Simulation summary

crystal	symmetry	case	method	remark	result	measured
ordered AlP<sub>0.5</sub>Sb<sub>0.5</sub>	I-42d	-	HSE	-	theoretical maximum bandgap in the neighbourhood of the Fermi energy 1.802 eV; theoretical E<sub>gap</sub> (HOMO-LUMO) 1.802 eV	-
Sc3InTi2Zn2N2	Fmmm	-	GGA-PBEsol	doubtful: the cell and its end members may not have kept one structure	mixing enthalpy with respect to P4/mmm Sc<sub>2</sub>TiZnN and P4/mmm In<sub>2</sub>TiZnN -9.635 meV per atom	-
cubic perovskite barium zirconate	-	neutral F in an interstitial position, 40-site supercell	r²SCAN	-	total spin magnetic moment of the cell 1 μB; largest local magnetic moment (spin contribution) 0.621 μB	-
RbPt<sub>2</sub>Se<sub>3</sub>	R-3m	neutral vacancy on the Se sublattice, pure-element reservoirs, 24-atom supercell	HSE	doubtful: it includes the strain energy of another functional's geometry	ΔE<sub>f</sub> 3.00 eV	-
Ta3WTi2C6	P-1	neutral Ta vacancy (site 2 of 2), 24-atom cell	GGA-PBEsol	-	N(E) within ~0.4 eV of E<sub>F</sub> 0.283 states/eV per atom	-
Fe<sub>2</sub>PtPdSi<sub>2</sub>	P4mm	-	HSEsol	-	N(E) within ~0.4 eV of E<sub>F</sub> 0.319 states/eV per atom; spin polarization around the Fermi energy -27.34 %; largest local magnetic moment (spin contribution) 2.523 μB	-
PdPt<sub>5</sub>CoAl<sub>2</sub>	Fmm2	-	PET-OMat-S (machine-learned potential)	-	transverse wave speed c<sub>T</sub> in a polycrystalline solid 2.022 km s⁻¹; Θ<sub>D</sub> (elastic) 277.3 K	-
(010)-oriented Ga<sub>6</sub>P<sub>2</sub>As<sub>3</sub>Sb surface	Cm	12.0 Å slab	r²SCAN	-	E<sub>vac</sub> − E<sub>VBM</sub> 5.17 eV	-
(100)-oriented KCdAs surface	P4/nmm	6.8 Å slab	optB88-vdW	doubtful: it includes the strain energy of another functional's geometry	surface energy per unit area 0.59 J/m^2	-
Cu<sub>3</sub>Mo<sub>2</sub>O<sub>9</sub>	P-1	Zn substituting for Cu (site 1 of 3), substituted fraction x = 1/6	r²SCAN	-	total spin magnetic moment of the cell 5 μB; largest local magnetic moment (spin contribution) 0.679 μB	-
Rb<sub>2</sub>CuTaSe<sub>4</sub>	P-1	Cd substituting for Cu, substituted fraction x = 1/4	HSE	doubtful: the cell isn't fully relaxed	ΔE<sub>sub</sub> 1.38 eV	-
(001)-oriented AgCu<sub>3</sub>In surface	P-1	6.1 Å slab	GGA-PBEsol	-	average nearest-neighbor distance 2.568 Å; separation of the film's two opposite outermost atomic planes 4.883 Å; minimum atomic pair distance r<sub>min</sub> 2.413 Å	-
Co<sub>2</sub>PtNi<sub>4</sub>	Imm2	-	MACE-MPA-0 (machine-learned potential)	without LO-TO splitting	ω<sub>max</sub>(Γ) 248 cm-1	-
InGa7P2As6	Cmm2	neutral Ga interstitial, 32-atom cell, from the pure elements	MACE-MPA-0 (machine-learned potential)	-	ΔE<sub>f</sub> 2.13 eV	-
zinc metastannate	R32	neutral F in an interstitial position, 40-site supercell	r2SCAN+D3(BJ)-ATM	-	total spin magnetic moment of the cell 1 μB; largest local magnetic moment (spin contribution) 0.080 μB	-
CdZnSSe	Pm	neutral Zn interstitial, 32-atom cell	DD-RSH-CAM	doubtful	theoretical maximum bandgap in the neighbourhood of the Fermi energy 0.883 eV	Cd0.5Zn0.5S0.5Se0.5 (wurtzite, P63mc): band gap = 2.45 eV (film, 300 K, optical transmission)
CsCo2Se2	I4/mmm	-	r²SCAN	-	N(E) within ~0.4 eV of E<sub>F</sub> 0.543 states/eV per atom; spin polarization around the Fermi energy -57.94 %; largest local magnetic moment (spin contribution) 2.240 μB	ordered moment = 0.52 μB (single crystal, for Co, SQUID-VSM magnetisation)
Zr2TiPd2Ni2As4	P1	Se substituting for As (7-fold site), 1 in 12	r²SCAN	-	cell parameter a 3.845 Å; lattice parameter b 6.460 Å; lattice parameter c 7.379 Å; average nearest-neighbor distance at the 7-coordinate dopant site 2.659 Å; volumetric strain based on volume per atom 0.380 %	-
(110)-oriented AgAsO<sub>3</sub> surface	C2/m	16.3 Å slab	TASK	-	E<sub>vac</sub> − E<sub>VBM</sub> 5.98 eV	-
Cs<sub>2</sub>Ag<sub>2</sub>ZrS<sub>3</sub>Se	P1	-	r²SCAN	-	theoretical maximum bandgap in the neighbourhood of the Fermi energy 2.480 eV; theoretical E<sub>gap</sub> (HOMO-LUMO) 2.480 eV	-
Sr<sub>2</sub>AgSn<sub>5</sub>	I4mm	-	HSE	-	N(E) within ~0.4 eV of E<sub>F</sub> 0.349 states/eV per atom	-
Ba<sub>2</sub>P<sub>7</sub>I	P2<sub>1</sub>/m	neutral vacancy on the P sublattice (site 5 of 5), 40-site supercell	r2SCAN+D4	-	total spin magnetic moment of the cell 1 μB; largest local magnetic moment (spin contribution) 0.330 μB	-
CaCo<sub>2</sub>SiP	I4mm	Fe substituting for Co, substituted fraction x = 1/10	optPBE-vdW	doubtful: it includes the strain energy of another functional's geometry	ΔE<sub>sub</sub> 0.07 eV	-
Nb<sub>12</sub>BiSb<sub>3</sub>	Fm-3	-	PET-MAD-S 1.6 (machine-learned potential)	-	mean atomic volume 18.7 Å^3/atom	-
(100)-oriented TaVO<sub>5</sub> surface	P4/n	13.6 Å slab	GGA-PBEsol	-	surface energy per unit area 0.72 J/m^2	-
CsClF<sub>6</sub>	R-3	neutral Li in an interstitial position, pure-element reservoirs, 24-atom supercell	PBEsol+D3	doubtful: it includes the strain energy of another functional's geometry	ΔE<sub>f</sub> -3.34 eV	-
Sr2PtH4	I4/mmm	-	r²SCAN	-	cell parameter a 3.832 Å; lattice parameter c 13.99 Å	-
(110)-oriented Rb<sub>3</sub>RhH<sub>6</sub> surface	Fm-3m	12.2 Å slab	GGA-PBEsol	-	surface energy per unit area 0.34 J/m^2	-
Pd<sub>7</sub>SnP<sub>2</sub>Te<sub>2</sub>	I4/mmm	S substituting for P, 25% S-doped	DFT-LDA	-	N(E) within ~0.4 eV of E<sub>F</sub> 0.439 states/eV per atom	-
(010)-oriented Y<sub>2</sub>Ni<sub>2</sub>Sn surface	Immm	8.3 Å slab	HSE12	-	vacuum work function 3.50 eV	-
Co<sub>2</sub>HfSiGe	Cmcm	-	HISS+SOC	-	N(E) within ~0.4 eV of E<sub>F</sub> 0.280 states/eV per atom	-
Si<sub>5</sub>C<sub>7</sub>	Pmm2	neutral Si antisite on the C site (site 6 of 7), 48-site supercell	GGA-PBEsol	-	N(E) within ~0.4 eV of E<sub>F</sub> 0.119 states/eV per atom	-